compound & space group & measured & method & result \\
\hline
Cs$_3$Lu$_2$Cl$_9$ & R$\bar{3}$c & - & r2SCAN+rVV10 and r2SCAN & Raman shift of the strongest line 295 cm-1; percentage of the total Raman spectral area in the strongest line 25; scattering efficiency of the strongest Raman-active phonon 49 ×10⁻⁹ per cm per sr; total Raman scattering efficiency S 200 ×10⁻⁹ per cm per sr; mean optical dielectric constant 2.82 \\
KH$_4$C$_2$PO$_6$ & P2$_1$ & - & DFT-r2SCAN & Raman shift of the strongest line 2492 cm-1; percentage of the total Raman spectral area in the strongest line 11; scattering efficiency of the strongest Raman-active phonon 30 ×10⁻⁹ per cm per sr; total Raman scattering efficiency S 280 ×10⁻⁹ per cm per sr; mean optical dielectric constant 2.31 \\
ordered Ga$_{0.5}$Al$_{0.5}$P & R3m & - & DFT-r2SCAN & Raman shift of the strongest line 351 cm-1; percentage of the total Raman spectral area in the strongest line 44; scattering efficiency of the strongest Raman-active phonon 310 ×10⁻⁹ per cm per sr; total Raman scattering efficiency S 720 ×10⁻⁹ per cm per sr; mean optical dielectric constant 8.34 \\
BiMg$_2$O$_2$(PO$_4$) & Pnma & - & DFT-r2SCAN & Raman shift of the strongest line 146 cm-1; percentage of the total Raman spectral area in the strongest line 23; scattering efficiency of the strongest Raman-active phonon 100 ×10⁻⁹ per cm per sr; total Raman scattering efficiency S 430 ×10⁻⁹ per cm per sr; mean optical dielectric constant 3.31 \\
Heusler Ni$_2$VGa & - & - & DFT-r2SCAN & Raman shift of the strongest line 139 cm-1 \\
Pb3Zn3V2TeO14 & P321 & - & DFT-r2SCAN & Raman shift of the strongest line 865 cm-1; percentage of the total Raman spectral area in the strongest line 21; scattering efficiency of the strongest Raman-active phonon 320 ×10⁻⁹ per cm per sr; total Raman scattering efficiency S 1500 ×10⁻⁹ per cm per sr; mean optical dielectric constant 4.18 \\
Ca$_2$GeB$_2$O$_7$ & P$\bar{4}$2$_1$m & - & DFT-r2SCAN & Raman shift of the strongest line 827 cm-1; percentage of the total Raman spectral area in the strongest line 40; scattering efficiency of the strongest Raman-active phonon 51 ×10⁻⁹ per cm per sr; total Raman scattering efficiency S 130 ×10⁻⁹ per cm per sr; mean optical dielectric constant 3.12 \\
cubic Laves phase EuPt$_2$ & - & - & DFT-r2SCAN & Raman shift of the strongest line 112 cm-1 \\
LuScO$_3$ (lutetium scandate) & P6$_3$cm & - & DFT-r2SCAN & Raman shift of the strongest line 533 cm-1; percentage of the total Raman spectral area in the strongest line 30; scattering efficiency of the strongest Raman-active phonon 110 ×10⁻⁹ per cm per sr; total Raman scattering efficiency S 360 ×10⁻⁹ per cm per sr; mean optical dielectric constant 4.05 \\
Pb$_2$ZrTiO$_6$ (PZT 50/50) & R3m & PbZr0.5Ti0.5O3 (perovskite, P4mm): electronic permittivity = 5.64 (film, spectroscopic ellipsometry) & DFT-r2SCAN & Raman shift of the strongest line 253 cm-1; percentage of the total Raman spectral area in the strongest line 23; scattering efficiency of the strongest Raman-active phonon 550 ×10⁻⁹ per cm per sr; total Raman scattering efficiency S 2400 ×10⁻⁹ per cm per sr; mean optical dielectric constant 6.11 \\
YAlTe3 & Ama2 & - & r2SCAN+rVV10 and r2SCAN & Raman shift of the strongest line 82 cm-1; percentage of the total Raman spectral area in the strongest line 22; scattering efficiency of the strongest Raman-active phonon 1700 ×10⁻⁹ per cm per sr; total Raman scattering efficiency S 7700 ×10⁻⁹ per cm per sr; mean optical dielectric constant 6.66 \\
Y2Se3 & Fddd & - & r2SCAN+rVV10 and r2SCAN & Raman shift of the strongest line 159 cm-1; percentage of the total Raman spectral area in the strongest line 27; scattering efficiency of the strongest Raman-active phonon 420 ×10⁻⁹ per cm per sr; total Raman scattering efficiency S 1500 ×10⁻⁹ per cm per sr; mean optical dielectric constant 6.32 \\
CaTi2F10 & C2 & - & DFT-r2SCAN & Raman shift of the strongest line 629 cm-1; percentage of the total Raman spectral area in the strongest line 19; scattering efficiency of the strongest Raman-active phonon 26 ×10⁻⁹ per cm per sr; total Raman scattering efficiency S 130 ×10⁻⁹ per cm per sr; mean optical dielectric constant 2.18 \\
AuPO4 & C2/c & - & DFT-r2SCAN & Raman shift of the strongest line 396 cm-1; percentage of the total Raman spectral area in the strongest line 30; scattering efficiency of the strongest Raman-active phonon 990 ×10⁻⁹ per cm per sr; total Raman scattering efficiency S 3300 ×10⁻⁹ per cm per sr; mean optical dielectric constant 3.87 \\
NiAs-type PtSb & P6$_3$/mmc & - & DFT-r2SCAN & Raman shift of the strongest line 131 cm-1 \\
AgCO$_2$ (silver oxalate) & P2$_1$/c & - & DFT-r2SCAN & Raman shift of the strongest line 1408 cm-1; percentage of the total Raman spectral area in the strongest line 16; scattering efficiency of the strongest Raman-active phonon 150 ×10⁻⁹ per cm per sr; total Raman scattering efficiency S 910 ×10⁻⁹ per cm per sr; mean optical dielectric constant 3.81 \\
MgCd4Se5 & R3m & - & r2SCAN+rVV10 and r2SCAN & Raman shift of the strongest line 68 cm-1; percentage of the total Raman spectral area in the strongest line 24; scattering efficiency of the strongest Raman-active phonon 54 ×10⁻⁹ per cm per sr; total Raman scattering efficiency S 230 ×10⁻⁹ per cm per sr; mean optical dielectric constant 5.95 \\
Ca4PtO6 & R-3c & - & DFT-r2SCAN & Raman shift of the strongest line 628 cm-1; percentage of the total Raman spectral area in the strongest line 33; scattering efficiency of the strongest Raman-active phonon 360 ×10⁻⁹ per cm per sr; total Raman scattering efficiency S 1100 ×10⁻⁹ per cm per sr; mean optical dielectric constant 4.33 \\
Ba2YTaO6 & I4/m & - & DFT-r2SCAN & Raman shift of the strongest line 101 cm-1; percentage of the total Raman spectral area in the strongest line 26; scattering efficiency of the strongest Raman-active phonon 49 ×10⁻⁹ per cm per sr; total Raman scattering efficiency S 190 ×10⁻⁹ per cm per sr; mean optical dielectric constant 4.26 \\
FeOCl-type zirconium nitride iodide & - & - & r2SCAN+rVV10 and r2SCAN & Raman shift of the strongest line 113 cm-1; percentage of the total Raman spectral area in the strongest line 39; scattering efficiency of the strongest Raman-active phonon 920 ×10⁻⁹ per cm per sr; total Raman scattering efficiency S 2300 ×10⁻⁹ per cm per sr; mean optical dielectric constant 5.96 \\
CaAgSb & P6$_3$mc & - & r2SCAN+rVV10 and r2SCAN & Raman shift of the strongest line 148 cm-1; percentage of the total Raman spectral area in the strongest line 45; scattering efficiency of the strongest Raman-active phonon 8700 ×10⁻⁹ per cm per sr; total Raman scattering efficiency S 19000 ×10⁻⁹ per cm per sr; mean optical dielectric constant 13.72 \\
Er$_3$CuSiS$_7$ & P6$_3$ & - & DFT-r2SCAN & Raman shift of the strongest line 403 cm-1; percentage of the total Raman spectral area in the strongest line 34; scattering efficiency of the strongest Raman-active phonon 500 ×10⁻⁹ per cm per sr; total Raman scattering efficiency S 1500 ×10⁻⁹ per cm per sr; mean optical dielectric constant 6.89 \\
Na$_2$In$_2$SiS$_6$ & Cc & - & DFT-r2SCAN & Raman shift of the strongest line 285 cm-1; percentage of the total Raman spectral area in the strongest line 6; scattering efficiency of the strongest Raman-active phonon 87 ×10⁻⁹ per cm per sr; total Raman scattering efficiency S 1400 ×10⁻⁹ per cm per sr; mean optical dielectric constant 4.16 \\
BaAgInF$_6$ & P312 & - & DFT-r2SCAN & Raman shift of the strongest line 489 cm-1; percentage of the total Raman spectral area in the strongest line 58; scattering efficiency of the strongest Raman-active phonon 28 ×10⁻⁹ per cm per sr; total Raman scattering efficiency S 47 ×10⁻⁹ per cm per sr; mean optical dielectric constant 2.23 \\
MoO$_2$Br$_2$ (molybdenum dibromide dioxide) & Cc & - & r2SCAN+rVV10 and r2SCAN & Raman shift of the strongest line 226 cm-1; percentage of the total Raman spectral area in the strongest line 21; scattering efficiency of the strongest Raman-active phonon 5000 ×10⁻⁹ per cm per sr; total Raman scattering efficiency S 24000 ×10⁻⁹ per cm per sr; mean optical dielectric constant 5.32 \\
AgGaTeS & Cc & - & r2SCAN+rVV10 and r2SCAN & Raman shift of the strongest line 184 cm-1; percentage of the total Raman spectral area in the strongest line 50; scattering efficiency of the strongest Raman-active phonon 5700 ×10⁻⁹ per cm per sr; total Raman scattering efficiency S 11000 ×10⁻⁹ per cm per sr; mean optical dielectric constant 8.08 \\
Rb$_2$TeSe$_2$ & Cmc2$_1$ & - & r2SCAN+rVV10 and r2SCAN & Raman shift of the strongest line 195 cm-1; percentage of the total Raman spectral area in the strongest line 34; scattering efficiency of the strongest Raman-active phonon 53000 ×10⁻⁹ per cm per sr; total Raman scattering efficiency S 160000 ×10⁻⁹ per cm per sr; mean optical dielectric constant 6.40 \\
RbMgAsO$_4$·6H$_2$O & Pmn2$_1$ & - & r2SCAN+rVV10 and r2SCAN & Raman shift of the strongest line 3295 cm-1; percentage of the total Raman spectral area in the strongest line 21; scattering efficiency of the strongest Raman-active phonon 70 ×10⁻⁹ per cm per sr; total Raman scattering efficiency S 330 ×10⁻⁹ per cm per sr; mean optical dielectric constant 2.33 \\
Sr2Zn2O2TeSe & P3m1 & - & DFT-r2SCAN & Raman shift of the strongest line 89 cm-1; percentage of the total Raman spectral area in the strongest line 16; scattering efficiency of the strongest Raman-active phonon 71 ×10⁻⁹ per cm per sr; total Raman scattering efficiency S 430 ×10⁻⁹ per cm per sr; mean optical dielectric constant 5.16 \\
Y$_2$HfO$_5$ & Cmcm & - & DFT-r2SCAN & Raman shift of the strongest line 569 cm-1; percentage of the total Raman spectral area in the strongest line 21; scattering efficiency of the strongest Raman-active phonon 63 ×10⁻⁹ per cm per sr; total Raman scattering efficiency S 290 ×10⁻⁹ per cm per sr; mean optical dielectric constant 3.57 \\
Ba$_7$Ti$_2$Ta$_4$O$_{21}$ & R$\bar{3}$m & - & DFT-r2SCAN & Raman shift of the strongest line 734 cm-1; percentage of the total Raman spectral area in the strongest line 40; scattering efficiency of the strongest Raman-active phonon 600 ×10⁻⁹ per cm per sr; total Raman scattering efficiency S 1500 ×10⁻⁹ per cm per sr; mean optical dielectric constant 4.57 \\
PuIr$_3$B$_2$ & P6/mmm & - & DFT-r2SCAN & Raman shift of the strongest line 656 cm-1 \\